{"compound": "alpha-OsP4", "space_group": "P21/c", "system": "Co substituting for Os, 1 in 6", "method": "DFT (r2SCAN)", "remark": "doubtful: the moment doesn't fit the electron count, so bands are partly filled on this k-mesh", "M_tot per cell [Bohr magnetons]": 0.583, "largest local spin magnetic moment μ_spin [Bohr magnetons]": 0.491}
{"compound": "LiCuIn4P2S4", "space_group": "Pmn21", "method": "DFT (r2SCAN)", "average electron effective mass [m_0]": 0.12}
{"compound": "zircon-type scandium vanadate", "system": "(110) surface plane, 9.6 Å film", "method": "hybrid DFT (HSE06)", "theoretical Eg (direct) [eV]": 4.123, "experimental value": "bulk ScVO4 (I41/amd): optical gap = 3.49 eV (77 K, lowest band of the luminescence excitation spectrum)"}
{"compound": "AlCNbZr", "space_group": "P63mc", "method": "HSE12s", "density of states within about 0.4 eV of the Fermi energy [states/eV per atom]": 0.276}